First-principles data

Formula, Symmetry, Case, Method, Remark, Result, measured
diaboleite (Pb₂Cu(OH)₄Cl₂), -, -, r²SCAN+rVV10, without LO-TO splitting, highest zone-center phonon 3627 cm⁻¹, highest zone-centre phonon 3525 cm⁻¹ (Raman microprobe at 633 nm)
NiCoP₄O₁₂, C2/c, -, r²SCAN+U and HSE06, -, strongest infrared line 997 cm-1; strongest infrared line's intensity 2702 km/mol; total infrared intensity 12920 km/mol; highest polar longitudinal frequency 1371 cm-1, -
ordered Hf₀.₅Zr₀.₅Se₀.₅S₂.₅, Pm, mobile holes (h⁺), r²SCAN + spin-orbit coupling, "The undoped crystal's own electrons and holes change the coefficient by 10 μV/K or more up to 10¹⁸ per cm³ at 900 K, and the second set's often at heavier doping and lower temperature too. Those values hang on the gap, and on giving electrons and holes the same relaxation time. r2SCAN usually makes a gap too narrow. HSE06 gives these bands a gap of 1.76 eV", Seebeck coefficient at 600 K (doping 1e+18 per cm³) 668 μV/K; Seebeck coefficient at 600 K (doping 1e+19 per cm³) 470 μV/K; Seebeck coefficient at 600 K (doping 1e+20 per cm³) 274 μV/K; Seebeck coefficient at 600 K (doping 1e+21 per cm³) 95 μV/K, -
ordered Ga₀.₅Al₀.₅As₀.₅P₀.₅, R3m, -, r²SCAN + spin-orbit coupling, -, undoped conductivity over relaxation time (900 K) 0.00048 ×10¹⁸ per Ω m s, -
Ba₃Al₄O₉, P1̄, -, DFT (r2SCAN), -, electron Frohlich coupling 2.78; electron polaron binding 138 meV; electron polaron mass 0.81 m_e; hole Frohlich coupling 13.1; mean longitudinal polar phonon 48 meV, -
CuPO₃, R3̄, electrons in the conduction band, r²SCAN + spin-orbit coupling, -, Seebeck coefficient at 600 K (doping 1e+18 per cm³) -576 μV/K; Seebeck coefficient at 600 K (doping 1e+19 per cm³) -379 μV/K; Seebeck coefficient at 600 K (doping 1e+20 per cm³) -190 μV/K; Seebeck coefficient at 600 K (doping 1e+21 per cm³) -45 μV/K, -
SnTeSe₄, C2/m, at 300 K, r²SCAN+rVV10, -, cubic forces at classical thermal displacements percent of harmonic 17; four phonon percent of heat carrying phonons scattering 6; tunnelling percent of conductivity 4, -
Mg₂MnIn₃S₈, C2/m, at 600 K, DFT (r2SCAN), -, lattice thermal conductivity (a) 1.9 W/(m K); lattice thermal conductivity (b) 2.4 W/(m K); lattice thermal conductivity (c) 2.1 W/(m K), -
AcOCl, P4/nmm, electrons in the conduction band, r²SCAN + spin-orbit coupling, -, Seebeck coefficient at 900 K (doping 1e+18 per cm³) -557 μV/K; Seebeck coefficient at 900 K (doping 1e+19 per cm³) -360 μV/K; Seebeck coefficient at 900 K (doping 1e+20 per cm³) -174 μV/K, -
NaLiSe, Pnma, mobile holes (h⁺), r²SCAN + spin-orbit coupling, -, Seebeck coefficient at 900 K (doping 1e+18 per cm³) 733 μV/K; Seebeck coefficient at 900 K (doping 1e+19 per cm³) 535 μV/K; Seebeck coefficient at 900 K (doping 1e+20 per cm³) 340 μV/K; Seebeck coefficient at 900 K (doping 1e+21 per cm³) 162 μV/K, -
Li₄Pt₃Si, R32, electrons in the conduction band, HSE06 + spin-orbit coupling, -, Seebeck coefficient at 900 K (doping 1e+18 per cm³) 5 μV/K; Seebeck coefficient at 900 K (doping 1e+19 per cm³) 5 μV/K; Seebeck coefficient at 900 K (doping 1e+20 per cm³) 5 μV/K; Seebeck coefficient at 900 K (doping 1e+21 per cm³) 5 μV/K, -
ZrP₂S₆, Fdd2, -, r²SCAN and r²SCAN+rVV10, -, highest polar longitudinal frequency 618 cm-1, -
NiFe₂(PO₄)₃, R3̄c, at 300 K, r²SCAN+U, "metallic, and in good metals electrons carry most of the heat; the lattice part leaves out scattering by electrons, so may be too high", lattice thermal conductivity within one 100 nm grain (a) 1.9 W/(m K); lattice thermal conductivity within one 100 nm grain (b) 1.9 W/(m K); lattice thermal conductivity within one 100 nm grain (c) 1.9 W/(m K), -
AgVP₂Se₆, P1, -, r²SCAN+rVV10, -, mean on site force constant (Ag) 22 N/m; mean on site force constant (V) 150 N/m; mean on site force constant (P) 288 N/m; mean on site force constant (Se) 123 N/m, -
ordered MgSe₀.₈S₀.₂, Immm, mobile holes (h⁺), HSE06 + spin-orbit coupling, -, "highest power factor over relaxation time (with a coefficient of at least 100 microvolt per K, 600 K) 21 ×10¹⁰ W/(m K² s)", -
RhAsP, P21/c, -, DFT (r2SCAN), -, highest phonon frequency 457 cm-1; mean phonon frequency 253 cm-1; Debye temperature of the mean phonon frequency 486 K; widest phonon gap 16 cm-1; zero point energy 47.1 meV/atom; isochoric specific heat at 298 K 0.313 J/(g K), -